{"compound": "Mo2NbReS8", "space_group": "Imm2", "method": "PBE+D3(BJ)", "length of lattice vector a [Å]": 3.161, "b [Å]": 24.18, "c-axis length [Å]": 5.476, "ρ [g/cm3]": 5.773, "average nearest-neighbour interatomic distance [Å]": 2.399}
{"compound": "C3N5Zr8", "space_group": "C2/m", "system": "C2/m order with 29% unlike pairs", "method": "WC", "average DOS within approximately ±0.4 eV of the Fermi level [states/eV per atom]": 0.274}
{"compound": "Mg2O6SnTi", "space_group": "R3", "system": "-3.6% biaxial strain in the (10-10) plane", "method": "GGA-PBEsol", "calculated bandgap energy [eV]": 3.11}
{"compound": "BiIn", "space_group": "Pmmn", "system": "-3% biaxial strain in the (001) plane, other dimensions held", "method": "GGA-PBEsol", "average nearest-neighbour interatomic distance [Å]": 3.008, "minimum first-shell coordination distance d_min of In [Å]": 3.008, "maximum distance from In to its first-shell neighbors [Å]": 3.370}
{"compound": "ordered Si0.5Ge0.5", "space_group": "I-4m2", "system": "+3% uniaxial strain along [110]", "method": "GW (G₀W₀@PBE)", "calculated bandgap energy [eV]": 0.73, "measured": "Si0.5Ge0.5 (alloy, amorphous): optical gap 1.43 eV (film, hydrogenated a-Si,Ge:H, about 50 at.% Ge, magnetron sputtered, Tauc plot)"}
{"compound": "C3Si2Ta", "space_group": "P3m1", "method": "GGA-PBE", "average DOS within approximately ±0.4 eV of the Fermi level [states/eV per atom]": 0.209}
{"compound": "GeO", "system": "2D sheet", "method": "LDA", "ionization energy [eV]": 5.92}
{"compound": "Mn4P2Tm", "space_group": "P42/mnm", "method": "GGA-PBE", "remark": "4f levels left out", "calculated gap between occupied and unoccupied bands at the sampled k-points (may overestimate the band gap, reported as 0 below 0.1 eV) [eV]": 0.00}
{"compound": "N2PbSi", "space_group": "P3m1", "system": "+0.5% biaxial strain in the (0001) plane", "method": "PBE+D3(BJ)", "remark": "doubtful", "electron effective mass m* [m_0]": 0.60}
{"compound": "BaPbH6", "space_group": "R-3m", "system": "at 16 GPa", "method": "MACE-MPA-0 (machine-learned potential)", "volume [A^3/atom]": 10.8}
{"compound": "ordered InSe0.5S0.5", "space_group": "P-6m2", "system": "+2% biaxial strain in the (0001) plane", "method": "PBE+D3(BJ)", "length of lattice vector a [Å]": 4.024, "c-axis length [Å]": 16.18, "ρ [g/cm3]": 4.987, "average nearest-neighbour interatomic distance [Å]": 2.610, "minimum first-shell coordination distance d_min of In [Å]": 2.567, "maximum distance from In to its first-shell neighbors [Å]": 2.796}
{"compound": "BaO9Sr2Ti3", "space_group": "P4/mmm", "system": "+1.6% biaxial strain in the (001) plane", "method": "r²SCAN", "out-of-plane strain normal to (001) [%]": -0.979}
{"compound": "rutile GeO2", "space_group": "P42/mnm", "system": "+0.5% biaxial strain in the (001) plane", "method": "HSE", "calculated smallest direct gap [eV]": 3.128, "measured": "unstrained GeO2 (rutile, P42/mnm): band gap 4.68 eV"}
{"compound": "C6HfMo3Ta2", "space_group": "Pm", "method": "PET-OMat-S (machine-learned potential)", "remark": "without LO-TO splitting", "highest Γ-point phonon frequency [cm^-1]": 673}
{"compound": "AsIn3NP", "space_group": "P3m1", "method": "GGA-PBEsol", "average DOS within approximately ±0.2 eV of the Fermi level [states/eV per atom]": 0.130}
{"compound": "cubic O3SrTi", "space_group": "Pm-3m", "system": "+2% biaxial strain in the (001) plane", "method": "rigid-ion Morse (force field)", "volume [A^3/atom]": 12.3, "measured": "unstrained O3SrTi (Pm-3m): volume 11.91 Å³/atom (diffraction)"}
{"compound": "Ge2TaZr", "space_group": "Pmm2", "system": "-2.4% uniaxial strain along [010], other dimensions held", "method": "PET-OMAD-S (machine-learned potential)", "strain energy per atom [meV atom⁻¹]": 8.120, "axial stress under uniaxial loading (tensile positive) [GPa]": -6.253}
{"compound": "L12 MnNi3", "space_group": "Pm-3m", "system": "-0.75% biaxial strain in the (001) plane", "method": "MEAM (force field)", "volume [A^3/atom]": 11.2, "measured": "unstrained MnNi3 (Pm-3m): volume 11.60 Å³/atom (diffraction)"}
{"compound": "MoSSe", "system": "2D sheet", "method": "HSE06@PBE", "calculated smallest direct gap [eV]": 2.263}
{"compound": "L12 Cu3Pd", "space_group": "Pm-3m", "method": "GGA-PBEsol", "remark": "without LO-TO splitting", "highest Γ-point phonon frequency [cm^-1]": 252}
{"compound": "InAl2N3", "space_group": "Cmc21", "method": "r²SCAN", "remark": "doubtful", "harmonic mean of the directional hole effective masses [m_0]": 0.769}
{"compound": "ordered Cd0.5Zn0.5S", "space_group": "P-4m2", "system": "+0.75% biaxial strain in the (001) plane", "method": "PBE+D3(BJ)", "calculated bandgap energy [eV]": 1.53}
{"compound": "hexagonal Na3Sb", "system": "-1.5% biaxial strain in the (0001) plane", "method": "r²SCAN", "remark": "without LO-TO splitting", "highest Γ-point phonon frequency [cm^-1]": 208}
{"compound": "GaIn2LuO6", "space_group": "R3", "method": "r²SCAN", "electron effective mass m* [m_0]": 0.26}